How well do first-principles methods describe LiBSiO4 (I-4)?

### Lattice constant a
| source | value | notes |
|---|---|---|
| experiment | 4.379 Å | single crystal, single-crystal diffraction |
| experiment | 4.399 Å | - |
| DFT-PBEsol | 4.407 Å | calculated |
| DFT-PBE | 4.441 Å | calculated |
| DFT (r2SCAN) | 4.391 Å | calculated |
| hybrid DFT (HSE06) | 4.397 Å | calculated |

### Volume
| source | value | notes |
|---|---|---|
| experiment | 9.29 Å³/atom | diffraction |
| r2SCANh | 9.35 Å³/atom | calculated |
| SevenNet-l3i5+D3(BJ) (machine-learned potential) | 9.476 Å³/atom | calculated |
| r2SCAN+D4 | 9.31 Å³/atom | calculated |
| MACE-MPA-0+D3(BJ) (machine-learned potential) | 9.499 Å³/atom | calculated |
| PBEsol+D3(BJ) | 9.398 Å³/atom | calculated |
| hybrid DFT (HSE06) | 9.43 Å³/atom | calculated |
| DFT (r2SCAN) | 9.4 Å³/atom | calculated |
| optPBE-vdW | 9.64 Å³/atom | calculated |
| DFT-PBE | 9.71 Å³/atom | calculated |
| PET-OMat-S (machine-learned potential) | 9.73 Å³/atom | calculated |
| SevenNet-l3i5 (machine-learned potential) | 9.753 Å³/atom | calculated |
| DFT-PBEsol | 9.484 Å³/atom | calculated |
| r2SCAN+rVV10 | 9.3 Å³/atom | calculated |
| SevenNet-0 (machine-learned potential) | 9.741 Å³/atom | calculated |

### Lattice constant c
| source | value | notes |
|---|---|---|
| experiment | 6.837 Å | - |
| experiment | 6.778 Å | single crystal, single-crystal diffraction |
| DFT-PBEsol | 6.837 Å | calculated |
| hybrid DFT (HSE06) | 6.842 Å | calculated |
| DFT-PBE | 6.899 Å | calculated |
| DFT (r2SCAN) | 6.829 Å | calculated |